Calculated properties

LaMnP$_{2}$ in R$\bar{3}$m / PBEsol / magnetic moment 0.49 μB/atom
Pb$_{3}$Sn$_{2}$HgTe$_{6}$ in C2/m / PET-MAD-S 1.6 (machine-learned potential) / volume 33.2 Å³/atom
CdTiO3 in Pnma, -0.8% uniaxial strain along [001] / evGW0@r2SCAN / calculated smallest direct gap 3.840 eV / median energy of the optical transitions 7.117 eV [observed: unstrained CdTiO3 (Pnma): band gap 2.8 eV (powder, diffuse reflectance)]
PbHg$_{4}$S$_{3}$Se$_{2}$ in I4mm / PBEsol / formation energy -0.13 eV/atom
CdSiF6 in R-3 / BEEF-vdW (remark: doubtful) / hole mass (harmonic mean over directions) 3.343 m_e
Ta2MoPd9 in P4/mmm / r2SCAN (remark: doubtful) / largest spin moment on one atom 2.731 μB
Hf$_{3}$VCo$_{2}$Ge$_{3}$ in Amm2 / SevenNet-0 (machine-learned potential) / lowest optical phonon at the zone centre (negative if imaginary) 79.35 cm⁻¹
Ti$_{4}$PdPtNi$_{2}$Si$_{4}$ in Pm / MACE-MPA-0 (machine-learned potential) / formation energy -0.74 eV/atom